With DFT (PBEsol), we obtain for In4PSb3 (space group Amm2, orthorhombic) (remark: without LO-TO splitting) an ω_max(Γ) of 276 cm-1.
Calculations on PbS2 (space group Pnnm, orthorhombic) with r2SCAN meta-GGA yield a volume per atom of 28.1 Å3/atom.
Calculations on WMo2S5Te (space group P3m1, trigonal) with GFN1-xTB (tight binding) (remark: doubtful: it relaxed to a cell whose proportions differ from the given one's by over 8%) yield a lowest ω_opt(Γ) (< 0 if imaginary) of 21.10 cm-1.
With r2SCAN meta-GGA, we obtain for Ti2Cu3Ga (space group P4/mmm, tetragonal) a ΔH_f of -0.11 eV/atom.
As measured, unstrained YVO4 (I41/amd) has a static permittivity of 11.03 (polycrystal, microwave TE01δ resonator). With r2SCAN meta-GGA, we obtain for scheelite-type YVO4 (space group I41/a) (+2% uniaxial strain along [001], other dimensions held) a static dielectric constant of 16.2.
Calculations on SnZr3STe7 (space group P3m1, trigonal) (under biaxial strain of -2.4% in the (0001) plane) with MS-PBEl yield a density of states within about 0.4 eV of the Fermi energy of 0.338 states/eV per atom.
Calculations on Ba2Zn (space group I4/mmm, tetragonal) with DFT (PBEsol) yield a 300 K lattice-scattering resistivity in the basal plane of 39.52 μΩ cm, a phonon contribution to the c-axis resistivity at room temperature of 66.59 μΩ cm, an e-ph coupling constant of 0.566 and an electron mean free path at room temperature of 3.981 nm.
Experiment gives unstrained SnS2 (P-3m1) a smallest direct gap of 2.88 eV (optical measurement). With r2SCAN+D3(BJ), we obtain for 2H-SnS2 (under uniaxial strain of +2.4% in the [11-20] direction) a calculated min. direct gap of 2.174 eV.
Calculations on Ga6Se5S (space group P3m1, trigonal) (under uniaxial strain of +2.4% in the [1-100] direction) with PET-OMAD-S+D3(BJ) (machine-learned potential) yield a lowest ω_opt(Γ) (< 0 if imaginary) of 19.90 cm-1.
Calculations on AlTiPt6 (space group P4/mmm, tetragonal) with EAM (force field) yield a volume per atom of 15.2 Å3/atom.
Experiment gives MgZn2O3 (alloy, P63mc) a band gap of 3.99 eV (film, optical transmission). Calculations on MgZn2O3 (space group I-4m2, tetragonal) (-2.25% (110) biaxial strain, out-of-plane dimension fixed) with HSE06 hybrid DFT yield a calculated min. direct gap of 3.287 eV.
Calculations on RuNiAgAl2 (space group I4mm) (+2.25% biaxial strain in the (001) plane, other dimensions held) with DFT (PBEsol) yield a ρ_0 × λ (∥ c) of 16.17 10⁻¹⁶ Ω m², a strain energy of 15.41 meV/atom and an average in-plane normal stress (+ tensile, − compressive) of 7.724 GPa.
With optB88-vdW, we obtain for Mg3Sc4Rh (space group P4/mmm, tetragonal) (remark: doubtful) a net magnetization of 0.00 μ_B/atom.
With HISS, we obtain for tetragonal zircon BiVO4 (under biaxial strain of +1.5% in the (001) plane) a lowest ω_opt(Γ) (< 0 if imaginary) of -38.78 cm-1.
With DFT (PBEsol), we obtain for RhCuAl2 (space group P63mc) an electrical resistivity at 300 K of 11.5 μΩ cm.
Calculations on Ta2NbVS8 (space group Pmm2, orthorhombic) with r2SCAN+rVV10 yield a net magnetization of 0.29 μ_B/atom.
Experimentally, unstrained CuNbO3 (C2/m) has a smallest direct gap of 2.09 eV (powder, diffuse reflectance). With HLE17, we obtain for CuNbO3 (space group C2/m, monoclinic) (+2.4% (001) biaxial strain, out-of-plane dimension fixed) a calculated min. direct gap of 1.176 eV.
With PET-OMAD-S (machine-learned potential), we obtain for KLi2SeCl (space group I4mm, tetragonal) a volume per atom of 22.6 Å3/atom.
With M06-2X, we obtain for Cu2InBSe4 (space group I-4, tetragonal) a calculated min. direct gap of 4.611 eV.
Calculations on L12 CrNi3 (space group Pm-3m) (-2% uniaxial strain along [001]) with AM05 yield a net magnetization of 0.53 μ_B/atom.
With MACE-MPA-0 (machine-learned potential), we obtain for Ta2VCo (space group Immm, orthorhombic) a frequency of the highest optical mode at Γ in the computed cell of 194.2 cm-1.
With r2SCAN meta-GGA, we obtain for Li4AgBr5 (space group R3m, rhombohedral) a volume per atom of 26.1 Å3/atom.
With HSE06 hybrid DFT, we obtain for RbAlPH (space group P6_3mc, hexagonal) (+3% (0001) biaxial strain, out-of-plane dimension fixed) a calculated VBM–CBM gap of 2.97 eV.
With DFT-LDA, we obtain for InCu3 (space group P-6m2) (remark: doubtful) a density of states within about 0.2 eV of the Fermi energy of 0.256 states/eV per atom.
Experimentally, ZrS3 (P21/m) has an optical gap of 2.17 eV (monoclinic, single crystal, optical transmission). With HSE06+D3, we obtain for ZrS3 (space group P2_1/m, monoclinic) a calculated VBM–CBM gap of 1.98 eV.
With r2SCAN meta-GGA, we obtain for MgZn3S3Se (space group Amm2) (-3% biaxial strain in the (001) plane) (remark: without LO-TO splitting) an ω_max(Γ) of 370 cm-1.
Calculations on cubic TiAl3 with HSE03 (remark: without LO-TO splitting) yield an ω_max(Γ) of 353 cm-1.
Calculations on NbPt (space group Pmma, orthorhombic) (+5.4% shear deformation between [010] and [001]) with SG4 (remark: without LO-TO splitting) yield an ω_max(Γ) of 217 cm-1.
In experiments on InBr (Cmcm), the band gap is 2.13 eV (an indirect exciton gap, at 2 K, by wavelength-modulated absorption, on a single crystal). Calculations on InBr (space group Fm-3m, cubic) with DFT-LDA yield a calculated VBM–CBM gap of 0.52 eV.
Calculations on Ta2AlC MAX phase with PBEsol+SOC yield a density of states within about 0.2 eV of the Fermi energy of 0.369 states/eV per atom.
With HSE06 hybrid DFT, we obtain for Ti2CS (space group R3m, rhombohedral) (remark: doubtful: the average over energy may be far from the value at the Fermi level itself, and can even change the other way) a density of states within about 0.2 eV of the Fermi energy of 0.115 states/eV per atom.
Calculations on Hf2N2S (space group P-3m1, trigonal) (6 GPa) with DFT-LDA yield a calculated VBM–CBM gap of 0.75 eV.